Mo2RhPt (Cmmm)
functional: MACE-MPA-0 (machine-learned potential)
remark: without LO-TO splitting
highest zone-center phonon: 208 cm-1

TaRh2 (Immm)
functional: r2SCAN
volume: 15 Å³/atom

LaTaN2O (#154)
functional: WC
remark: doubtful: it includes the strain energy of another functional's geometry
energy relative to the Fmmm structure: -22.11 meV/atom

cesium dihydrogen phosphate (CsH2PO4) (#43)
functional: MACE-MPA-0 (machine-learned potential)
formation energy: -2.0 eV/atom
expt.: CsH2PO4 (P21/m): formation enthalpy = -374 kcal/mol (298 K)

Cu4BeZnGe2Se6Te2 (#6), -0.8% biaxial strain parallel to (001)
functional: PET-OMat-S (machine-learned potential)
volume: 23 Å³/atom

ZrTeFI (#160), 55% unlike-species pairs, R3m ordering
functional: PET-MAD-S 1.6+D3(BJ) (machine-learned potential)
formation energy: -2.0 eV/atom

PdCoPt4 (Pmmm)
functional: SevenNet-l3i5 (machine-learned potential)
bulk modulus: 241 GPa

Hf3Zr3VBi2 (#189)
functional: r2SCAN+SOC
formation energy: -0.2 eV/atom

Pb2SnZnS4 (Pm)
functional: r2SCAN
hole mass (harmonic mean over directions): 0.649 m_e

ordered ScHf0.5Zr1.5Al3 (#1)
functional: PET-MAD-S 1.6 (machine-learned potential)
formation energy: -0.5 eV/atom

V2Al5Fe (#115)
functional: PBEsol+DMFT
remark: not the ground state
computed band gap: 0.0 eV

InAlPAs (Pmm2), +1.5% uniaxial strain along [001]
functional: r2SCAN+D3(BJ)
computed band gap: 1.4 eV

MgAl2Te4 (#40)
functional: r2SCAN
transverse speed of sound in a polycrystal: 1.950 km/s
elastic Debye temperature: 201.6 K

C4H6N4O3S2 (#2), under an applied pressure of 6 GPa
functional: rev-vdW-DF2
computed smallest direct gap: 3.051 eV

Li2MnCl4 (#82), ↑↑↓
functional: PBEsol+U
magnetic moment: 0.2 μB/atom

ordered In0.5Al0.5O (#8)
functional: B1WC
computed band gap: 1.7 eV

TiPdGe (#62), uniaxially strained by +0.5% along [001]
functional: PBEsol
volume: 15 Å³/atom
expt.: unstrained TiPdGe (P-62m): volume = 15.52 Å³/atom (293 K, diffraction)

γ-Cu3Sn, under an applied pressure of 4 GPa
functional: PBEsol
density of states within about 0.2 eV of the Fermi level: 0.205 states/eV per atom
mean Fermi velocity: 12.60 10⁵ m/s

Pt7GeSi6 (#123)
functional: r2SCAN
density of states within about 0.4 eV of the Fermi level: 0.342 states/eV per atom

Zr2N2Te (Immm), +3% biaxial strain in the (001) plane
functional: HSE06
lattice constant a: 3.842 Å
lattice constant b: 4.222 Å
lattice constant c: 12.42 Å
density: 5.572 g/cm³
mean distance to the nearest neighbour: 2.340 Å
shortest distance from Te to its first shell of neighbours: 3.008 Å

ordered Mg0.5Zn0.5PbP2O8 (#12), cell parameters taken from MgZnSn2P4O16
functional: WC
computed band gap: 1.1 eV

Pb2SnHgS4 (#10)
functional: PBEsol
density of states within about 0.2 eV of the Fermi level: 0.120 states/eV per atom

Ti2NiAl3 (#166), cell parameters taken from Hf2NiAl3
functional: WC
magnetic moment: 0.2 μB/atom

Ga2BPAs2 (Imm2), +3% biaxial strain in the (001) plane
functional: PBEsol
volume: 19 Å³/atom